Calculated properties

With DFT-r2SCAN, we obtain for Sc8Zr4In (C2/m) a V/N of 23.8 A^3/atom.
Calculations on CsAlSiO4 (Pna2_1) with DFT-r2SCAN yield a V/N of 16.4 A^3/atom. In experiments on it, the volume is 16.22 Å³/atom (diffraction).
Calculations on K5AuO2Se (P4/mmm) with r²SCAN+rVV10 yield a V/N of 27.6 A^3/atom.
With DFT-r2SCAN, we obtain for Ag2AlS3 (Imm2) a V/N of 21.7 A^3/atom.
Calculations on CrSe2 (R3m) with r²SCAN+rVV10 yield a V/N of 20.2 A^3/atom.
With r²SCAN+rVV10, we obtain for InGaI2 (R-3m) a V/N of 37.4 A^3/atom.
With DFT-r2SCAN, we obtain for Y5AgGa4 (P4/mmm) a V/N of 22.9 A^3/atom.
With r²SCAN+rVV10, we obtain for C17H11LaO11 (P-1) a V/N of 9.9 A^3/atom.